Formula  Space group  Case  Method  Remark  Result  experiment
Ag2 Cu1  -  (0001) slab, around 13 Å thick, {111} surface in the parent cubic setting, substitutional Mg on the outermost Ag sites  GGA-PBEsol  -  average nearest-neighbor distance ⟨dNN⟩ 2.692 Å; distance between the outermost atomic planes 11.03 Å; distance from a substituted site to the nearest host atom in the film 2.718 Å  -
ordered PbTe0.5S0.5  P4/mmm  (110) surface plane, slab thickness = 9.4 Å  GGA-PBEsol  -  average nearest-neighbor distance ⟨dNN⟩ 2.946 Å; height difference between the highest and lowest nuclei in the film 6.402 Å; shortest interatomic distance 2.776 Å  -
Pb1 Se1  Cmcm  isolated sheet, number of layers: 3  PW91  -  E_vac − E_VBM 4.47 eV  -
Al1 In2 Sb3  I-4m2  (100) surface plane, slab thickness = 9.2 Å  LDA  -  electron affinity χ 3.96 eV  -
Ni3 Si1  Pm-3m  (111) surface plane, slab thickness = 10.1 Å  GGA-PBE  -  average nearest-neighbor distance ⟨dNN⟩ 2.457 Å; height difference between the highest and lowest nuclei in the film 8.061 Å; shortest interatomic distance 2.446 Å  -
ordered AlP0.6Sb0.4  I-4m2  (100) surface plane, slab thickness = 4.1 Å  HSE06+D3(BJ)  -  calculated lowest direct band-gap energy E_dir 1.925 eV  -
ordered Ga0.5Al0.5N  Cm  neutral vacancy on the aluminum sublattice (V_Al) (site 3 of 3), 24 atoms per supercell  GGA-PBEsol  -  mean outward NN displacement Δr around the defect 0.211 Å; maximum host-atom displacement 0.269 Å  -
As1 Br1 Sb4 Te4  Cm  -  HSE  doubtful: the step to a band edge, which was taken from another method's bands, may not hold here  calculated lowest direct band-gap energy E_dir 0.347 eV  -
Al5 Cd2  I4/mmm  -  PET-OMat-S (machine-learned potential)  -  elastic stiffness constant C11 89.54 GPa; elastic stiffness constant C12 58.03 GPa; elastic stiffness constant C13 42.73 GPa; elastic stiffness constant C33 92.51 GPa; elastic stiffness constant C44 -6.49 GPa  -
Cl6 Ni1 Ti1  R3  isolated sheet, number of layers: 2  PBE+D3(BJ)  -  average nearest-neighbor distance ⟨dNN⟩ 2.354 Å; distance between the outermost atomic planes 8.505 Å; mean spacing of neighbouring layers 5.787 Å  -
Mo1 Se2 Te2 W1  P3m1  -  LDA  -  calculated largest Eg near the Fermi energy 0.540 eV; calculated HOMO-LUMO energy gap ΔEHL 0.540 eV  -
scheelite CaWO4  -  (001) surface plane, slab thickness = 11.5 Å  HSE06@PBE  -  calculated band-gap energy 5.78 eV  -
O6 Sn2 Ti1  C222  -  HSE  doubtful: it includes the strain energy of another functional's geometry  enthalpy of mixing ΔH_mix from the P6222 end members TiO2 and SnO2 -17.51 meV/atom  -
Co1 Lu1 Se1 Te1  P3m1  -  PET-OMat-S (machine-learned potential)  doubtful: it relaxed to a cell whose proportions differ from the given one's by over 8%  formation energy from the elements -0.80 eV/atom  -
ε-Ag3Sn  Pmmn  Zn substituting for Ag (site 1 of 2), 1 in 24  GGA-PBEsol  -  N(E) within ~0.4 eV of EF 0.275 states/eV per atom  -
Ba1 Hf1 O6 Sc2  Pmc21  -  MACE-MPA-0 (machine-learned potential)  -  formation energy from the elements -3.43 eV/atom  -
Al1 As2 In4 Sb3  R3m  -  r²SCAN  -  minimum optical phonon frequency ω_min at the Γ point (imaginary modes negative) 27.54 cm⁻¹  -
ordered Ta0.5Nb0.5Cr2  F-43m  zirconium incorporated on the tantalum sublattice (Zr_Ta), 1 out of 4  r²SCAN  doubtful: it includes the strain energy of another functional's geometry  energy of substitution 0.33 eV  -
Ta3Sn  Pm-3n  Hf substituting for Ta, 4.17% Hf  GGA-PBEsol  doubtful: the average over energy may be far from the value at the Fermi level itself, and can even change the other way  N(E) within ~0.4 eV of EF 0.940 states/eV per atom  -
O8 Ti3 W1  Cmmm  -  LDA  doubtful  N(E) within ~0.4 eV of EF 0.487 states/eV per atom  -
Fe1 Na1 O2  C2/m  neutral vacancy on the iron sublattice (V_Fe), 32-atom supercell, elemental reference states  SCAN  doubtful: it includes the strain energy of another functional's geometry  E_form 5.00 eV  -
PdNiGeSi  P21/m  (001) surface, 12.0 Å film  LDA  -  N(E) within ~0.2 eV of EF 0.392 states/eV per atom  -
Nb1 O5 Ta1  Pm  -  GGA-PBEsol  -  calculated largest Eg near the Fermi energy 1.827 eV; calculated HOMO-LUMO energy gap ΔEHL 1.827 eV  -
Au1 Ga1  Pnma  (001) surface plane, slab thickness = 6.5 Å  optB88-vdW  doubtful: it includes the strain energy of another functional's geometry  E_surf 0.98 J m⁻²  -
As2 Ni2 Sr1  I4/mmm  (101) surface plane, slab thickness = 11.6 Å  rVV10  -  calculated band-gap energy 0.00 eV  bulk As2 Ni2 Sr1 (I4/mmm): band gap = 0 eV (a metal, no gap)
PbSbO2Cl  Cmcm  -  GGA-PBE  -  lattice parameter along the a axis 5.690 Å; b-axis length 12.56 Å; lattice parameter c 5.516 Å  a = 5.603, b = 12.245, c = 5.448 Å (on the paper's own axes)
Cs3Cd2PbF9  P-3m1  -  PET-MAD-S 1.6+D3(BJ) (machine-learned potential)  -  V/N 19.0 Å3/atom  -
C1 Hf3 N2  P-3m1  -  PET-OMAD-S (machine-learned potential)  without LO-TO splitting  highest Γ-point phonon frequency 629 cm⁻¹  -
Al1 As1 Ga1 N1  R3m  neutral vacancy on the gallium sublattice (V_Ga), 28 atoms per supercell  r²SCAN  -  N(E) within ~0.4 eV of EF 0.166 states/eV per atom  -
Mo1 S1 Se4 Te3 W3  Pm  -  LDA+SOC  doubtful: it includes the strain energy of another functional's geometry  enthalpy of mixing ΔH_mix from the Pm end members W3MoSe4Te4 and W3MoSe4S4 12.90 meV/atom  -
B19 TiPd  Pmma  (001) surface, 9.8 Å film  GGA-PBE  -  N(E) within ~0.2 eV of EF 1.215 states/eV per atom  -
ReTe2  Pa-3  (001) surface, 6.5 Å film  GGA-PBE  -  average nearest-neighbor distance ⟨dNN⟩ 2.702 Å; height difference between the highest and lowest nuclei in the film 3.542 Å; shortest interatomic distance 2.702 Å  -